Calculated properties

Calculations on InPt2Te3 (P-3m1) with r2SCAN+rVV10 yield an unscreened plasma frequency along a of 3.23 eV, a plasma frequency along the b axis of 3.23 eV, a c-axis plasma energy ħω_p of 2.46 eV and a maximum plasma frequency over all directions of 3.23 eV.

With DFT-HSE06, we obtain for YCu2ScTe4 (P2/m) a calculated min. direct gap of 1.21 eV and a calculated E_g^SOC of 0.59 eV.

Calculations on LiNbO3-type TiNiO3 with r2SCAN+U yield a phonon mean free path at 50% cumulative lattice thermal conductivity at 300 K (BTE, r2SCAN+U) of 42.6 nm and a 4-phonon to total scattering rate ratio τ_4ph⁻¹/τ_tot⁻¹ for heat-carrying modes (phonon BTE, r2SCAN+U, 300 K) of 4.0 %.

With DFT-HSE06, we obtain for ScAlN2 (Pmc21) a BTE-calculated κ_latt in the direction of easiest heat flow at 300 K (DFT-HSE06) of 61.49 W/m-K.

Calculations on the (11-22) GeSe2 surface (P-3m1) with r2SCAN+rVV10 yield a surface energy σ of 0.24 J/m².

With DFT-r2SCAN, we obtain for NpLiSb2 (P4/nmm) a mass density of 7.96 g cm⁻³, a decomposition energy ΔE_d (compound minus competing phases) of -33 meV/atom, a cohesive energy E_c of 3.58 eV per atom and a density of states at the Fermi level of 0.18 per eV per atom.

Calculations on NiCo3 (Pm-3m) with DFT-r2SCAN yield a magnetic moment per atom of 1.57 μB/atom.

With DFT-r2SCAN, we obtain for rock-salt ScAs (Fm-3m) a B_0 of 92 GPa.

With DFT-r2SCAN, we obtain for SnCdSbP (I212121) a formation energy per atom of -0.09 eV per atom.

With DFT-r2SCAN, we obtain for LaPd4Te2 (P42/mnm) a B_0 of 113 GPa.

With r2SCAN+rVV10, we obtain for HfTe3 (P21/m) an unscreened plasma frequency along a of 5.77 eV, a plasma frequency along the b axis of 2.30 eV, a c-axis plasma energy ħω_p of 1.12 eV and a maximum plasma frequency over all directions of 5.77 eV.

Calculations on GaCd2CuSe2S2 (Cm) with r2SCAN+rVV10 yield a mass density of 4.95 g cm⁻³, a decomposition energy ΔE_d (compound minus competing phases) of 117 meV/atom and a cohesive energy E_c of 3.28 eV per atom.

With DFT-r2SCAN, we obtain for the (01-18) Ir4MgTm3 surface (R-3m) a work function Φ of 4.02 eV.

Calculations on the (100) Ba3GeO surface (Pnma) with DFT-r2SCAN yield a surface energy σ of 0.46 J/m².

With DFT-r2SCAN, we obtain for GaAuCa6 (P21/m) a mass density of 3.17 g cm⁻³, a decomposition energy ΔE_d (compound minus competing phases) of 22 meV/atom, a cohesive energy E_c of 2.74 eV per atom and a density of states at the Fermi level of 0.73 per eV per atom.

Calculations on Al2GeS (I-42d) with r2SCAN+rVV10 yield a mass density of 3.03 g cm⁻³, a decomposition energy ΔE_d (compound minus competing phases) of 47 meV/atom and a cohesive energy E_c of 4.16 eV per atom.

With DFT-r2SCAN, we obtain for the (04-1) Ta4InBi3O16 surface (P1) a surface energy σ of 1.00 J/m².

Calculations on HgAgAsO4 (Cmcm) with Meep, on r2SCAN with the gap of HSE06 yield a wire-grid PER at 248 nm of 8.6 dB and a WGP transmittance at 248 nm of 70 %.

Calculations on Sn4Pd2Pr (Pnma) with r2SCAN+rVV10 (remark: 4f levels left out) yield a calculated band gap E_g of 0.00 eV.

Calculations on Co3Li2O6 (Cc) with Boltzmann equation in r2SCAN+U+rVV10 yield a proportion of κ_lat due to intermode phonon tunnelling at 300 K (Boltzmann transport, r²SCAN+U) of 7.62 % and a mean relative phonon linewidth at 300 K (BTE, r2SCAN+U) of 2.02 %.

Calculations on Mg2AsN3 (Cmc21) with Boltzmann equation in r2SCAN yield an off-diagonal fraction κ_OD/κ_L at 300 K (BTE, r2SCAN) of 0.62 %, a lattice thermal conductivity anisotropy ratio κ_max/κ_min at 300 K (BTE, r2SCAN) of 1.24, a lowest directional κ_L at 300 K (r2SCAN) of 39.6 W/m-K, an average relative linewidth ⟨Γ/ω⟩ at 300 K from the r2SCAN phonon Boltzmann equation of 0.62 % and a r2SCAN BTE lattice thermal conductivity at 300 K, averaged over x, y and z of 43.26 W/m-K.

With r2SCAN+rVV10, we obtain for Al5As3S3 (Pmm2) a minimum directional electron effective mass of 0.23 m_0, a largest principal value of the conduction-band effective mass tensor of 0.58 m_0, an interband spacing to the next-higher band at the electron band edge of 0.71 eV, a smallest splitting between the lowest and next conduction bands near the conduction band minimum of 0.09 eV, an energy separation between the CBM and the opposite-spin conduction band edge of 0.00 eV and a lowest hole effective mass in any crystal direction of 0.17 m_0.

Calculations on ordered MgSiAs0.5P1.5 (C2) with DFT-r2SCAN yield a modulus of rigidity (G) of 36 GPa and an E-modulus of 94 GPa.

Calculations on berthierite (FeSb2S4) (Pnma) with DFT-HSE06 yield a calculated band gap E_g of 1.75 eV.

Calculations on FeSi-type TcSi with DFT-r2SCAN yield a volume per atom of 13.4 Å3/atom.

With DFT-HSE06, we obtain for SnCaI4 (P2/m) a formation energy per atom of -1.18 eV per atom.

With DFT-r2SCAN, we obtain for the (001) surface of Pd5Al6 (Immm) a surface energy σ of 1.34 J/m².

Calculations on Sc2GeTe4 (I-42d) with DFT-HSE06 yield a calculated band gap E_g of 0.68 eV.

With r2SCAN's bands with HSE06's correction to the gap (with spin-orbit coupling), we obtain for MgTe (F-43m) (temperature: 600, carriers: electrons, doping: 19) a calculated E_g^SOC of 3.07 eV. When MgTe (F-43m) is measured, the band gap is 3.5 eV (quoted in the Experimental column of Table 1).

With PBEsol, for the best-conducting or the mean polarisation, we obtain for ScNi (Pm-3m) (wavelength: 250, thickness: 10) (remark: above a zero of ε1 at 1.94 eV that is too damped to count) a lowest plasmon excitation energy (polarization-averaged or polarized along the best-conducting direction) of 12.88 eV.

With DD-r2SCANH with spin-orbit coupling, we obtain for ordered Mg0.5Hg0.5Se (Pmn21) a calculated band gap E_g of 1.60 eV.

With Meep, on r2SCAN+rVV10, we obtain for Al2Co3Fe (P-3m1) a wire-grid PER at 193 nm of 26.2 dB and a WGP transmittance at 193 nm of 28 %.